HSE06 run on ordered In₀.₂₅Al₀.₂₅Ga₀.₅P₀.₂₅Sb₀.₇₅ in Cm finished: calculated energy gap = 0.64 eV
RPA@r²SCAN run on NaLaSe2 in R-3m finished: formation energy = -1.96 eV atom⁻¹
r2SCAN run on ordered YScSe₁.₅S₀.₅ in Pm finished: crystal density = 5.166 g/cm³, nearest-neighbor distance averaged over all atoms = 2.680 Å, unit-cell edge length a = 6.673 Å, b-axis lattice constant = 3.838 Å, cell parameter along the c axis = 7.096 Å, β (conventional cell) = 108.3 degrees
LDA+SOC run on Ag₂Li₄La in I4/mmm, cell parameters taken from LaPd₄Ag₂ finished: near-Fermi-level density of states (DOS, window half-width ≈ 0.2 eV) = 0.625 states/eV per atom
r²SCAN+rVV10 run on Ga₂ZnTa in P4/mmm finished: formation energy = -0.11 eV atom⁻¹
r2SCAN run on NiCoRh₂ in C2/m finished: lowest zone-center optical phonon frequency (negative if imaginary) = 115.1 cm^-1
r2SCAN run on Cd₃Zr₂ in P4/nmm, cell parameters taken from Zr₂Au₃ (remark: without LO-TO splitting) finished: top zone-centre optical mode = 208 cm^-1
GFN1-xTB (tight binding) run on wurtzite InN in P63mc, +1.5% shear strain between [1-100] and [0001] finished: lowest zone-center optical phonon frequency (negative if imaginary) = 67.77 cm^-1
BEEF-vdW run on LiSc2BiO6 in R3 (remark: doubtful) finished: reciprocal of the direction-averaged inverse hole effective mass = 2.837 m_e
PBEsol run on AuNb₄ in Fmmm finished: lowest zone-center optical phonon frequency (negative if imaginary) = 38.17 cm^-1
PBEsol+D3 run on gallium phosphate (GaPO₄) in I4̄, +1% uniaxial strain parallel to [110] finished: E_strained − E_unstrained = 0.106 meV/atom, applied uniaxial stress (σ > 0 for tension) = 0.263 GPa
r2SCAN run on Ga₃NiLa in I4̄m2 finished: near-Fermi-level density of states (DOS, window half-width ≈ 0.2 eV) = 0.482 states/eV per atom
PET-MAD-S 1.6 (machine-learned potential) run on MgSnF6 in Fm-3m (remark: without LO-TO splitting) finished: top zone-centre optical mode = 664 cm^-1
r2SCAN run on silica (SiO₂) in P6₃22, +0.8% uniaxial strain parallel to [0001] finished: lowest zone-center optical phonon frequency (negative if imaginary) = 12.87 cm^-1
HSEsol run on RaN₂ in C2/c finished: lowest zone-center optical phonon frequency (negative if imaginary) = 66.39 cm^-1
DD-RSH-CAM run on KAs₄O₆Br in P6/mmm, cell parameters taken from KAs₄O₆Cl finished: calculated energy gap = 5.43 eV
r2SCAN run on CuBa₂O₃ in Immm, -1% uniaxial strain parallel to [001] (remark: without LO-TO splitting) finished: top zone-centre optical mode = 482 cm^-1
HSEsol run on GaIn₂P₂Sb in I4̄m2, pressure: 1 GPa finished: calculated energy gap = 0.77 eV
DD-RSH-CAM run on Cu2InGaS4 in I-4, +1.5% uniaxial strain along [110], other dimensions held finished: calculated minimum vertical band gap = 2.193 eV
PBEsol run on VTa₂C₃ in P4/mmm (remark: without LO-TO splitting) finished: top zone-centre optical mode = 778 cm^-1
N12 run on Pb5S4Se in R-3m (remark: doubtful) finished: electron effective mass = 0.16 m_e
HSE06 run on B1 aluminum nitride, under biaxial strain of -3.6% in the (001) plane finished: calculated energy gap = 5.99 eV; vs observed: unstrained AlN (wurtzite, P63mc): band gap = 6.2 eV (300 K, direct)
r2SCAN run on sodium yttrium oxide (NaYO₂) in P6₃/mmc, -2% uniaxial strain parallel to [112̄0] finished: average volume per atom = 13.8 Å³/atom; vs observed: unstrained NaYO2 (C2/c): volume = 13.62 Å³/atom (diffraction)
PBEsol run on ordered K₀.₂Na₀.₈F in R3̄m finished: average volume per atom = 13.5 Å³/atom